formula	symmetry	case	method	V/N [Å^3/atom]	experimental value
tetragonal Ag-Cu compound AgCu	P4/nmm	-	PET-OMAD-S (machine-learned potential)	14.0	-
trigonal Zn3Se2Te	P3m1	-	PBEsol	24.2	-
hexagonal gallium telluride	-	+2.4% uniaxial strain along [1-100]	rVV10	32.1	unstrained GaTe (C2/m): volume = 29.94 Å³/atom (diffraction)
monoclinic aluminum zinc tin nitride (Al2ZnSnN4)	Pm	-	r2SCAN	11.9	-